DFT (PBEsol) predicts that La6AgAuO12 [C2/m] (under biaxial strain of -1.5% in the (001) plane) has a calculated band gap of 1.3 eV. SevenNet-0 (machine-learned potential) gives indium niobate [P2_12_12] a volume of 13 Å^3/atom. In the lab, InNbO4 (P2/c) shows a volume of 11.96 Å³/atom (diffraction).